monoclinic BaCu2Ga (C2/m) by DFT (PBEsol) (remark: doubtful) -> average DOS within approximately ±0.4 eV of the Fermi level 0.598 states/eV per atom
hexagonal HfTiOS (P6_3mc) by MACE-MPA-0 (machine-learned potential) (remark: doubtful: it relaxed to a cell whose proportions differ from the given one's by over 8%) -> heat of formation -1.87 eV atom⁻¹
tetragonal Mg3PtCu2 (P4/mmm) by DFT (PBEsol) -> volume per atom 15.2 Å^3/atom
orthorhombic Nb5Mo (Cmmm), -3.6% uniaxial strain along [010] by HSE06 hybrid DFT (remark: doubtful: differences from other cells or methods may come from unequal k-meshes, smearings or other settings) -> average DOS within approximately ±0.2 eV of the Fermi level 0.987 states/eV per atom, strain energy 5.956 meV per atom, tension-positive uniaxial stress -1.676 GPa
cubic Rb2TeI6 by AM05 -> calculated electronic band gap 1.07 eV [expt.: Rb2TeI6 (P4/mnc): optical gap = 1.43 eV (optical)]
LaHTeSe (Pm) by DFT (PBEsol) -> volume per atom 26.2 Å^3/atom
cubic Ni2GeO4 (Fd-3m), at 8 GPa by HSE06 hybrid DFT -> volume per atom 9.6 Å^3/atom
InB3PSb3 (Pmm2) by DFT (PBEsol) -> lowest zone-center optical phonon frequency (negative if imaginary) 25.50 cm^-1